DFT results

Compound, Space group, Case, Functional, Remark, Result, measured
FeSi-type RuSi, P213, -, DFT (PBEsol), -, calculated minimum direct band gap 0.327 eV, band gap = 0.31 eV (activated resistivity)
Pt3NiGeSi3, "Pm, no. 6", P = 4 GPa, WC, -, density of states N(E) averaged over approximately E_F ± 0.2 eV 0.265 states/eV per atom, -
ZnMnTe2, "P-3m1, no. 164", -, DFT (PBE), not the ground state, magnetic moment per atom 1.14 μ_B/atom, -
Al2TeSe, R3m, -, PBE+D3(BJ), -, mass per unit volume 3.951 g/cc; mean nearest-neighbor separation 2.548 Å; lattice constant a 3.900 Å; length of lattice vector c 24.93 Å; average nearest-neighbor distance at the 4-coordinate Al site 2.564 Å, -
fresnoite (Ba2TiSi2O8), -, "ε_biax = -2.25% in the (100) plane, all other strains zero", DFT-LDA, -, ⟨σ_∥⟩ (tension positive) -5.114 GPa, -
HfTiGeSi3, "C2, no. 5", -, DFT-LDA, doubtful: it includes the strain energy of another functional's geometry, E_f -0.57 eV per atom, -
CsInP2S6, "Imm2, no. 44", -, PET-OMat-S+D3(BJ) (machine-learned potential), -, lowest zone-centre optic mode frequency (negative when imaginary) 24.20 cm^-1, -
MgZnO2, R-3m, +0.75% biaxial strain in the (0001) plane, rigid-ion Morse (force field), -, E_strained − E_unstrained 1.173 meV per atom; ⟨σ_∥⟩ (tension positive) 2.675 GPa, -
PbGeSiO6, "P2, no. 3", -, LAK, -, harmonic mean of the directional hole effective masses 2.942 m0, -
Al3B3N4P2, "Amm2, no. 38", -, PBE+D3(BJ), -, lattice constant a 6.703 Å; b-axis length 2.875 Å; length of lattice vector c 16.83 Å; mass per unit volume 2.369 g/cc; mean nearest-neighbor separation 1.646 Å, -
Hf8C5, "R-3m, no. 166", under biaxial strain of -2% in the (0001) plane, DFT (r2SCAN), -, V/N 14.7 Å³/atom, -
NaSnN, "P63mc, no. 186", -3% [0001] uniaxial strain, PET-MAD-S 1.6 (machine-learned potential), -, V/N 17.2 Å³/atom, "unstrained NaSnN (P63mc): volume = 17.44 Å³/atom (220 K, diffraction)"